Calculated properties

Formula, Space group, Method, Remark, Volume [Å³/atom], experiment
Al3InSb4, Pm-3m, PET-OMat-S (machine-learned potential), -, 25.2, -
tetragonal magnesium chromate(VI), No. 141, MACE-MPA-0 (machine-learned potential), -, 12.0, MgCrO4 (Cmcm): volume 11.78 Å³/atom (diffraction)
cubic YFO, No. 221, DFT (r2SCAN), doubtful, 10.9, YFeO3 (Pnma): volume 11.19 Å³/atom (diffraction)
trigonal Ti2CrCN2, No. 164, PET-OMat-S (machine-learned potential), -, 9.5, -